First-principles data

compound  symmetry  system  functional  remark  result  measured
Li2Nb2FeRuPb2  P-4m2  (1,1) superlattice  rSCAN  doubtful: it includes the strain energy of another functional's geometry  E_form -0.01 eV per atom  -
Ca6Sn2O  P-3m1  -  PBEsol  -  polycrystalline shear modulus in the Voigt-Reuss-Hill approximation 28.48 GPa; polycrystalline Young's modulus (Hill) 69.35 GPa; elastic constant C11 89.11 GPa; elastic constant C12 21.15 GPa; elastic constant C13 14.32 GPa; elastic constant C33 90.86 GPa  -
Sn2MoWO8  Imm2  (1,1) superlattice  HSE06  -  total magnetic moment per atom 0.33 μB per atom  -
YLu  P-6m2  (1,1) superlattice  optB88-vdW  -  density of states within about 0.4 eV of the Fermi energy 1.637 states/eV per atom  -
MgZnS2  P3m1  (2,2) superlattice  BLYP+U  -  calculated electronic band gap 2.34 eV  -
NbWGa  I4mm  -  r2SCAN+rVV10  doubtful: it includes the strain energy of another functional's geometry  E_form -0.10 eV per atom  -
V6PdPt  P-4m2  (2,2) superlattice  r²SCAN  -  calculated electronic band gap 0.00 eV  -
InCrFBr2  P4/mmm  -  PBEsol  -  polycrystalline transverse sound velocity 2.053 km/s; elastic Debye temperature θ_D 242.4 K  -
BaSrHgSn  P4/mmm  (1,1) superlattice  PBEsol  -  density of states within about 0.4 eV of the Fermi energy 0.574 states/eV per atom  -
Y2AuMg  Fm-3m  -  r²SCAN  -  length of lattice vector a 7.338 Å; mass density 6.709 g/cm3; avg. NN distance r_NN 3.177 Å; mean interatomic distance between gold and its 8 nearest neighbouring atoms 3.177 Å  -
HfZrCu2Sn4  P4mm  -  optB88-vdW  -  density of states within about 0.4 eV of the Fermi energy 0.433 states/eV per atom  -
NbSiC2  Pmc21  -  HSE06  -  calculated electronic band gap 0.00 eV  -
Sr2AlInBi4  P4/mmm  1 + 1 superlattice  LDA  doubtful: the k-mesh, or the interpolation on it, may be too coarse  density of states within about 0.4 eV of the Fermi energy 0.508 states/eV per atom  -
wurtzite CdS  -  -  Stillinger-Weber (force field)  -  B_0 61 GPa  bulk modulus 62.7 GPa (greenockite, single crystal, 298 K, adiabatic)
NiB  Cmcm  -  PET-OMat-S (machine-learned potential)  -  B_0 258 GPa  -
MgCo2In  P4/mmm  -  LDA  -  calculated electronic band gap 0.00 eV  -
NbMoC2  P63/mmc  -  vdW-DF  -  E_form -0.11 eV per atom  -
BSe  -  atomically thin sheet, bilayer, 180° twist, Se above a hollow site  r2SCAN+D3(BJ)  -  calculated electronic band gap 2.60 eV  -
Cd2ZnHgS4  Pc  2 + 2 superlattice  r²SCAN  -  reciprocal of the direction-averaged inverse hole effective mass 0.300 m0  -
Cs2MnCdBr6  P-6m2  2 + 2 superlattice  DD-r2SCANH  not the ground state  maximum site-projected spin moment 4.709 μB  -
Mg2SnSiN4  Pm  (2,2) superlattice  HSE06  -  average volume per atom 12.2 Å3/atom  -
Mn2Fe4SiGe  P4/mmm  2 + 2 superlattice  PBEsol  -  density of states within about 0.4 eV of the Fermi energy 0.882 states/eV per atom; spin polarisation in the vicinity of the Fermi level -18.85 %; maximum site-projected spin moment 2.310 μB; magneto-crystalline anisotropy energy per atom (positive values indicate an easy axis) -0.074 meV per atom; magnetocrystalline anisotropy energy density (positive for an easy axis) -1.059 MJ/m³; m_L (most magnetic element) 0.019 μB  -
L10 VIr  -  -  r²SCAN  -  average volume per atom 13.7 Å3/atom  volume 13.79 Å³/atom (diffraction)
CaCe3Se4  Cmmm  -  r²SCAN  -  calculated electronic band gap 0.00 eV  -
SnAt2  -  atomically thin sheet, bilayer, 180° twist, At on top of Sn  sX-LDA  -  VBM depth below vacuum 6.08 eV  -
MnFe3PdNi  Pm  -  PET-OMat-S (machine-learned potential)  -  E_form 0.05 eV per atom  -
SrMgO4  C2  -  TASK  -  conduction-band effective mass 2.02 m0  -
NaCuMnTeSe  P3m1  3 + 3 superlattice  PBEsol+DMFT  -  largest screened d-shell local moment in the paramagnetic phase 4.799 μB; maximum short-time (τ = 0) d-shell moment 4.821 μB  -
ZrCuGa  P63/mmc  -  r2SCAN+SOC  -  E_form -0.49 eV per atom  -
In2NbVO8  Amm2  1 + 1 superlattice  r²SCAN  -  conduction-band effective mass 2.68 m0  -
CrAu5  Cmmm  -  PET-OMat-S (machine-learned potential)  -  E_form 0.01 eV per atom  -
LiNbO3-type ZnSnO3  R3c  -  PBEsol  -  reciprocal of the direction-averaged inverse hole effective mass 2.191 m0  -